First-principles data

Crystal, Symmetry, Case, Theory, Remark, Result, measured
NbTiO4, Imm2, "(100) facet, slab thickness = 7.8 Å", GGA-PBEsol, "doubtful: the average over energy may be far from the value at the Fermi level itself, and can even change the other way", density of electronic states g(E) within roughly 0.2 eV on either side of the Fermi level 0.581 states/eV per atom, -
SnCs2GeCl6, P4/mmm, -, PBE+D3, -, directionally averaged hole effective mass (harmonic mean) 0.094 m_e, -
B1 MgO, -, "(110) facet, slab thickness = 13.4 Å", RPBE+D3, -, VBM depth below vacuum 4.50 eV, MgO (Fm-3m): ionisation energy = 6.7 eV (MIES)
Cu2Pd5, C2/m, -, MEAM (force field), -, Hill-averaged shear modulus GH 43.97 GPa; E_Hill 121.9 GPa; Poisson's ratio (Voigt–Reuss–Hill average) 0.386; longitudinal wave velocity of the polycrystalline aggregate 4.550 km s⁻¹; polycrystalline shear wave velocity 1.959 km s⁻¹; elastic Debye temperature θD 275.8 K, -
AlFeCo2, P4/mmm, -, LDA, -, density of electronic states g(E) within roughly 0.4 eV on either side of the Fermi level 0.680 states/eV per atom; spin polarization around the Fermi energy -17.04 %; maximum site-projected spin moment 2.603 Bohr magnetons, "CoFe0.5Al0.5 (Pm-3m): ordered moment = 2.68 μB (film, 10 nm, for Fe, 300 K, XMCD sum rules)"
BiSbSeTe2, R3m, "two-dimensional structure, 1 monolayer", r2SCAN+D3(BJ), doubtful, VBM depth below vacuum 5.30 eV, -
InAgRb2Br6, Fm-3m, -, GGA-PBE, doubtful: the cell is unstable against strain in DFT, single-crystal elastic constant C11 11.05 GPa; single-crystal elastic constant C12 28.43 GPa; single-crystal elastic constant C44 7.79 GPa, -
Sc2S3, C2/m, "(010) facet, slab thickness = 21.9 Å", r2SCAN+rVV10, -, EA 4.30 eV, -
HgIn2, -, "(100) film, about 9 Å thick, with Ag for the outermost Hg", GGA-PBEsol, -, theoretical band gap 0.00 eV, -
willemite-II Si3N4, -, "neutral nitrogen vacancy, N-rich environment, 28 atoms per supercell", LDA, doubtful: it includes the strain energy of another functional's geometry, E_f 6.24 eV, -
ordered Al0.5Ga0.5N, P3m1, "substitutional lead on the gallium site, 1/9 substitution", GGA-PBEsol, -, theoretical largest gap near EF 1.496 eV; theoretical energy separation between the highest filled and lowest empty states 0.000 eV, -
Ga5AlSb6, P3m1, "neutral Ga vacancy (site 1 of 5), 36-atom cell, from the pure elements", MACE-MPA-0 (machine-learned potential), -, E_f 1.46 eV, -